DFT results

Task: estimate the PBEsol result for Hg2P3Cl (C2/c).
Answer: V/N 21.6 Å3/atom

Q: What does PET-OMat-S (machine-learned potential) give for InGaAl2N4 (P-42m) (-2% uniaxial strain along [100])?
A: The V/N is 12.1 Å3/atom.

Q: What does PET-OMAD-S (machine-learned potential) give for MgZn3O4 (Amm2) (+2% uniaxial strain along [100])?
A: The V/N is 12.4 Å3/atom.

Q: What does PBE give for zinc-blende GaP (F-43m)?
A: The V/N is 21.3 Å3/atom.
Experimentally, GaP (F-43m) has a volume of 20.24 Å³/atom (diffraction).

Task: estimate the LDA result for LiMoPO5 (Pnma).
Answer: V/N 10.8 Å3/atom

Task: estimate the MACE-MPA-0 (machine-learned potential) result for Au2In (P6_3/mmc).
Answer: V/N 19.8 Å3/atom

Q: What does MACE-MPA-0 (machine-learned potential) give for Fe4Ta2O9 (P-3c1) (-1.5% biaxial strain in the (0001) plane)?
A: The V/N is 11.7 Å3/atom.

Task: estimate the PBEsol result for SrPbZrRuO6 (I-4).
Answer: V/N 12.9 Å3/atom